{"compound": "zinc germanate", "space_group": "Imma", "method": "r2SCAN+rVV10", "V/N [Å3/atom]": 10.3, "measured": "Zn2GeO4 (R-3): volume = 13.41 Å³/atom (diffraction)"}
{"compound": "orthorhombic SiS2", "space_group": "Ibam", "system": "-1.5% uniaxial strain along [100]", "method": "LDA", "remark": "doubtful: it relaxed to a cell whose proportions differ from the given one's by over 8%", "V/N [Å3/atom]": 22.5, "measured": "unstrained SiS2 (Ibam): volume = 24.96 Å³/atom (diffraction)"}
{"compound": "TaAu2", "space_group": "P6/mmm", "method": "SCAN", "V/N [Å3/atom]": 16.9}
{"compound": "Mo4Se3", "space_group": "R-3m", "method": "LDA", "V/N [Å3/atom]": 16.6}
{"compound": "CaLa2PtAl3Ge2", "space_group": "Amm2", "method": "r2SCAN", "V/N [Å3/atom]": 22.0}
{"compound": "HfScRh2Cu2Si4", "space_group": "C222", "method": "r2SCAN+SOC", "V/N [Å3/atom]": 14.7}
{"compound": "Ta2Nb3CN4", "space_group": "P3m1", "method": "AM05", "V/N [Å3/atom]": 10.8}
{"compound": "Ti3SSe5", "space_group": "P3m1", "method": "HSE06+D3(BJ)", "V/N [Å3/atom]": 19.8}
{"compound": "Cs2AgAuTiS4", "space_group": "C222", "system": "at 0.5 GPa", "method": "HISS+SOC", "V/N [Å3/atom]": 27.4}
{"compound": "Cd5ZnSeS3Te2", "space_group": "Cm", "system": "-2% equibiaxial strain in (010)", "method": "Stillinger-Weber (force field)", "V/N [Å3/atom]": 26.6}
{"compound": "In2SeMoO8", "space_group": "Cmmm", "method": "r2SCAN", "V/N [Å3/atom]": 12.1}
{"compound": "cesium hexafluorobromate", "space_group": "R-3m", "system": "+1.5% equibiaxial strain in (11-20)", "method": "HISS+SOC", "V/N [Å3/atom]": 20.4, "measured": "unstrained CsBrF6 (R-3): volume = 17.48 Å³/atom (diffraction)"}
{"compound": "Cd3HgSTe3", "space_group": "P3m1", "system": "uniaxial strain ε = -1.5% along [11-20]", "method": "PBEsol", "V/N [Å3/atom]": 31.6}
{"compound": "Mg2Cd2ZnTe5", "space_group": "I-4m2", "method": "r2SCAN", "V/N [Å3/atom]": 33.3}
{"compound": "Ga3AlP2Sb2", "space_group": "P3m1", "system": "uniaxial strain ε = -1% along [11-20]", "method": "r2SCAN", "V/N [Å3/atom]": 24.4}
{"compound": "tetragonal molybdenum digermanide", "system": "uniaxial strain ε = -1.6% along [001]", "method": "HSE06", "V/N [Å3/atom]": 14.7, "measured": "unstrained MoGe2 (Pnma): volume = 15.65 Å³/atom (diffraction)"}